Simulation summary

## InCr4NiSe8 (space group F-43m), +2.25% uniaxial strain along [001]
DFT (LDA) results
remark: doubtful
net magnetic moment: 0.78 μB per atom

## Ti5Co4Pt (space group P4/mmm)
optB88-vdW results
net magnetic moment: 0.28 μB per atom

## Co4AgRu5 (space group P4/mmm)
DFT-PBEsol results
remark: doubtful
net magnetic moment: 0.39 μB per atom

## MnFe3Co3 (space group Fmm2), +1.2% uniaxial strain along [010]
DFT-HSE06 results
net magnetic moment: 2.60 μB per atom

## SmZn2Ge2 (space group I4/mmm), on the lattice of SmAg2Ge2
DFT-r2SCAN results
net magnetic moment: 1.20 μB per atom

## InCrO2 (space group C2/m)
SCAN+rVV10 results
net magnetic moment: 0.00 μB per atom

## CrPt3 (space group P63/mmc), spins up-up-down-down
DFT-PBEsol results
net magnetic moment: 0.00 μB per atom
experiment: CrPt3 (Cu3Au type, Pm-3m): saturation moment per atom = 0.545 μB (0 K, ordered state)

## LiFeO2 (space group I41/amd), spins up-up-down-down
MS0 results
net magnetic moment: 0.00 μB per atom

## Ru4CoNi3 (space group Imm2), at 10 GPa
BEEF-vdW results
net magnetic moment: 0.14 μB per atom

## ZrVS3Se (space group Pm), -1.5% uniaxial strain along [010]
optB88-vdW+SOC results
net magnetic moment: 0.17 μB per atom

## Hf2Mn6B (space group Fm-3m)
DFT-r2SCAN results
net magnetic moment: 1.67 μB per atom

## FeSbO4 (space group I41md), +2.4% biaxial strain in the (001) plane, other dimensions held
DFT-r2SCAN results
net magnetic moment: 0.00 μB per atom

## VTe2 (space group Pa-3)
AM05+SOC results
net magnetic moment: 1.00 μB per atom

## CoCu7 (space group P-6m2), on the lattice of Cu7Ag
BLYP results
net magnetic moment: 0.16 μB per atom

## Hf2FeIr3 (space group Cmmm), -0.75% uniaxial strain along [001]
DFT (LDA) results
net magnetic moment: 0.32 μB per atom

## FeNiHf2O6 (space group R3)
DFT-r2SCAN results
net magnetic moment: 0.60 μB per atom

## CoAg (space group R-3m), at 8 GPa
DFT (LDA) results
net magnetic moment: 0.79 μB per atom

## MnFe2SiGe (space group Pm)
r²SCAN+rVV10 results
net magnetic moment: 1.47 μB per atom

## Cr2AgS4 (space group Fd-3m), spins up-up-down-down
LDA (VWN) results
net magnetic moment: 0.00 μB per atom

## TiCo2Al (space group P4/mmm), on the lattice of TiRu2Al
optB88-vdW results
net magnetic moment: 0.28 μB per atom
experiment: unstrained TiCo2Al (Fm-3m): saturation moment per atom = 0.177 μB (at 4.2 or 5 K)

## PbMn6Te7 (space group R3m)
DFT-r2SCAN results
net magnetic moment: 2.14 μB per atom

## Hf2TiVO8 (space group Imm2)
SOGGA results
net magnetic moment: 0.08 μB per atom

## Ag3Mn3VSe8 (space group R-3m)
HLE17 results
net magnetic moment: 0.87 μB per atom

## FePt3 (space group I4/mmm), -1.5% biaxial strain in the (001) plane
r²SCAN+rVV10 results
net magnetic moment: 1.06 μB per atom
experiment: unstrained FePt3 (disordered fcc, Fm-3m): saturation moment per atom = 1 μB (disordered by cold working, low temperature)

## PtFe (space group R-3m)
DFT-PBEsol results
net magnetic moment: 1.55 μB per atom
experiment: PtFe (P4/mmm): saturation moment per atom = 1.7 μB (magnetization)

## InZnVF6 (space group P312), spins alternating (10-10) planes
DFT-PBEsol results
net magnetic moment: 0.00 μB per atom

## VMo2Se4Te2 (space group P3m1), on the lattice of NbMo2Se4Te2
rev-vdW-DF2 results
net magnetic moment: 0.10 μB per atom

## Pt2FeCo (space group Imm2)
DFT-r2SCAN results
net magnetic moment: 1.54 μB per atom

## cubic double perovskite Ba2FeMoO6
r²SCAN+SOC results
net magnetic moment: 0.40 μB per atom
experiment: saturation moment per atom = 0.372 μB (polycrystal, 10 K, SQUID magnetometry)

## Cu2GaMnSe4 (space group Fmm2)
DFT-HSE06 results
net magnetic moment: 0.50 μB per atom

## Rh3Pt2Ni (space group P3m1)
DFT-PBEsol results
remark: not the ground state
net magnetic moment: 0.29 μB per atom

## cubic BaFeO3 (space group Pm-3m), -1.2% uniaxial strain along [111]
optPBE-vdW results
net magnetic moment: 0.70 μB per atom
experiment: unstrained BaFeO3 (cubic perovskite, Pm-3m): saturation moment per atom = 0.7 μB (powder, in a saturating field, magnetisation)